Ba2SrTi3O9 [Amm2] / GGA-PBE (remark: doubtful: it includes the strain energy of another functional's geometry) / enthalpy of formation -3.1 eV atom⁻¹
PbGe2SiO8 [C2] / GGA-PBE / enthalpy of formation -1.6 eV atom⁻¹
SnGe3Te4 [R-3m] / GGA-PBE (remark: doubtful) / CBM effective mass 0.06 m0
In3Sn [Pmmn] / MACE-MPA-0 (machine-learned potential) (remark: without LO-TO splitting) / top zone-centre optical mode 97 cm-1
LaTaO4 [P-4m2] / GGA-PBEsol / V/N 12 Å^3/atom [observed: LaTaO4 (Cmc21): volume 13.70 Å³/atom (diffraction)]
PbSnAs2, 2D form / PBE+D3(BJ) / mean in-plane stiffness (2D Young's modulus) 54.30 N/m
TiTaWN3 [Pm] / MACE-MPA-0 (machine-learned potential) / bulk modulus B 336 GPa
2H-CuInO2 [P63/mmc] / MACE-MPA-0 (machine-learned potential) (remark: without LO-TO splitting) / top zone-centre optical mode 638 cm-1 [observed: CuInO2 (3-layer polytype, R-3m): highest zone-centre phonon 678 cm⁻¹ (powder, Raman)]
Hf2Zr3N5 [R-3m] / GGA-PBE / second-order elastic constant C33 416.2 GPa / second-order elastic constant C44 184.0 GPa / isotropic Poisson ratio (VRH) 0.249 / longitudinal sound velocity v_l (polycrystalline) 6.869 km/s / shear sound speed (polycrystalline) 3.968 km/s / elastic Debye temperature θ_D 573.1 K
TbFeAg [Pnma] / GGA-PBE / a 7.070 Å / b-axis lattice constant 4.048 Å / c-axis length 8.338 Å
GeBi2Te4 [I-4m2] / MACE-MPA-0 (machine-learned potential) / lowest zone-centre optic mode frequency (negative when imaginary) -89.47 cm-1
GeSc2S2Te2 [R3m] / rVV10 / V/N 26 Å^3/atom